First-principles data

Q: What does PET-OMAD-S (machine-learned potential) give for hexagonal Al3Ru5 [P-6m2, No. 187]?
A: The energy of formation is -0.05 eV/atom.

Task: estimate the DFT (PBEsol) result for trigonal BaCaLi2P2 [P-3m1, No. 164].
Answer: lowest optical phonon at the zone centre (negative if imaginary) 81.31 cm⁻¹

Q: What does DFT (PBEsol) give for monoclinic Al4Bi2NP [Pm, No. 6]?
A: The density of states within about 0.2 eV of the Fermi level is 0.272 states/eV per atom.

Task: estimate the optB88-vdW result for monoclinic C3GeSi5Sn [Cm, No. 8] (remark: doubtful: it includes the strain energy of another functional's geometry).
Answer: energy of mixing from Si5C3Ge2 and Si5C3Sn2 in the Imm2 structure 17.41 meV/atom

Task: estimate the DFT (PBEsol) result for TiNiAl2 [Cmcm].
Answer: elastic Debye temperature 530.1 K

Q: What does r2SCAN meta-GGA give for monoclinic AlCdCuS3 [Cm, No. 8] (ε_biax = -2% in the (001) plane)?
A: The energy relative to the unstrained cell is 5.137 meV/atom and the mean in-plane stress, positive in tension is -2.028 GPa.

Q: What does DFT (PBEsol) give for rhombohedral In3N7Sc3Y [R3m, No. 160]?
A: The energy of formation is -1.04 eV/atom.

Task: estimate the DFT (PBEsol) result for rhombohedral GeSc2Se [R-3m, No. 166] (shear strain of +1.12% between the [0001] and [1-100] directions).
Answer: lowest optical phonon at the zone centre (negative if imaginary) 152.1 cm⁻¹

Q: What does HSE06 hybrid DFT give for cubic Ca3GaO [Pm-3m, No. 221] (ε_biax = -1.6% in the (001) plane) (remark: doubtful: the k-mesh, or the interpolation on it, may be too coarse)?
A: The energy relative to the unstrained cell is 4.582 meV/atom and the mean in-plane stress, positive in tension is -2.000 GPa.

Task: estimate the r2SCAN meta-GGA result for orthorhombic Ge2MgS2Se [Immm, No. 71].
Answer: energy of formation -0.59 eV/atom

Q: What does DFT (PBEsol) give for trigonal AlAsGa3N3 [P3m1, No. 156] (remark: without LO-TO splitting)?
A: The top optical phonon is 621 cm-1.

Q: What does DFT (PBEsol) give for monoclinic Ga2O5Sr2 [C2/m, No. 12]?
A: The computed band gap is 2.60 eV.

Q: What does HSE12 give for cubic Cu3Ta [Pm-3m, No. 221]?
A: The volume is 13.9 Å³/atom.

Task: estimate the HSE06 hybrid DFT result for orthorhombic CrTi2 [Cmcm, No. 63] (at a pressure of 8 GPa) (remark: without LO-TO splitting).
Answer: top optical phonon 334 cm-1

Task: estimate the DFT (PBEsol) result for rhombohedral B2BaGeO6 [R-3, No. 148] (+0.75% [0001] uniaxial strain).
Answer: static permittivity 10.6

Task: estimate the r2SCAN meta-GGA result for orthorhombic GeSiW [Cmmm, No. 65].
Answer: volume 14.2 Å³/atom

Q: What does BEEF-vdW give for orthorhombic Co3Mn2Tl [Cmmm, No. 65]?
A: The energy of formation is 0.26 eV/atom.

Q: What does r2SCAN meta-GGA give for hexagonal ZnS (zinc(II) sulfide) [P63mc, No. 186]?
A: The volume is 19.6 Å³/atom.
Experimentally, ZnS (P63mc) has a volume of 19.78 Å³/atom (16-layer polytype, diffraction).

Q: What does HSE06 hybrid DFT give for tetragonal Ba2H2Se [I4/mmm, No. 139] (ε_biax = +0.5% in the (100) plane)?
A: The lattice constant c is 13.91 Å, the density is 4.831 g/cm³, the mean distance to the nearest neighbour is 2.812 Å, the shortest distance from Ba to its first shell of neighbours is 2.639 Å, the longest distance from Ba to its first shell of neighbours is 2.644 Å and the strain normal to the (100) plane is -0.189 %.

Q: What does GFN1-xTB (tight binding) give for epsilon-Ti2N [P42/mnm] (-2% biaxial strain in the (110) plane)?
A: The lowest optical phonon at the zone centre (negative if imaginary) is -138.4 cm⁻¹.

Task: estimate the DFT (PBEsol) result for cubic Ge4PdPt3Ti4 [P-43m, No. 215] (remark: doubtful).
Answer: static permittivity 24.5

Q: What does WC give for K2NaZnF6 [Fm-3m] (remark: doubtful: the average over energy may be far from the value at the Fermi level itself, and can even change the other way)?
A: The density of states within about 0.2 eV of the Fermi level is 0.843 states/eV per atom.

Task: estimate the DFT (PBEsol) result for rhombohedral AlIn3P3Sb [R3m, No. 160].
Answer: transverse speed of sound in a polycrystal 2.551 km/s and elastic Debye temperature 285.7 K

Task: estimate the PBEsol+SOC result for tetragonal AgEuGe2Pt [I-4m2, No. 119] (remark: not the ground state).
Answer: computed band gap 0.00 eV

Q: What does DFT-LDA give for monoclinic BeHg4Se5TeZn [Cm, No. 8] (remark: doubtful: it includes the strain energy of another functional's geometry)?
A: The energy of formation is -0.32 eV/atom.

Task: estimate the r2SCAN meta-GGA result for YPt2Al [P63/mmc].
Answer: density 11.28 g/cm³, mean distance to the nearest neighbour 2.686 Å, lattice constant a 4.312 Å, lattice constant c 9.254 Å and mean distance from the Pt site to its 11 nearest neighbours 2.867 Å

Task: estimate the HSE06 hybrid DFT result for rhombohedral CuSiSr2 [R3m, No. 160] (remark: without LO-TO splitting).
Answer: top optical phonon 247 cm-1

Q: What does DFT (PBEsol) give for monoclinic Cl4La4SSe3 [Pm, No. 6] (remark: doubtful)?
A: The mean electronic relative permittivity is 7.099 and the long-wavelength refractive index (mean over directions) is 2.664.

Q: What does r2SCAN meta-GGA give for rhombohedral Ca3O8V2Zn [R-3m, No. 166]?
A: The density of states within about 0.4 eV of the Fermi level is 0.351 states/eV per atom, the spin polarisation near the Fermi level is 99.96 % and the largest spin moment on one atom is 0.825 μB.

Task: estimate the r2SCAN meta-GGA result for tetragonal BaHfN2 [I-42d, No. 122] (remark: doubtful).
Answer: mean electron mass 0.84 m_e

Q: What does HSE06 hybrid DFT give for rhombohedral Nb2W5 [R-3m, No. 166] ((0001) biaxial strain, ε∥ = +1%, ε⊥ = 0) (remark: doubtful: differences from other cells or methods may come from unequal k-meshes, smearings or other settings; without LO-TO splitting)?
A: The top optical phonon is 243 cm-1.

Task: estimate the r2SCAN meta-GGA result for Na2InAlSe2S2 [C2].
Answer: mean electron mass 0.30 m_e